Computed values

Calculations on InP (shear strain of +3.6% between the [001] and [110] directions) with vdW-DF-cx (remark: without LO-TO splitting) yield a top zone-centre optical mode of 300 cm⁻¹. Experiment gives unstrained InP (zinc blende, F-43m) a highest zone-centre phonon of 305 cm⁻¹ (single crystal, 300 K, Raman scattering).
With r2SCAN, we obtain for PtRhCaO6 (space group No. 149) (remark: without LO-TO splitting) a top zone-centre optical mode of 650 cm⁻¹.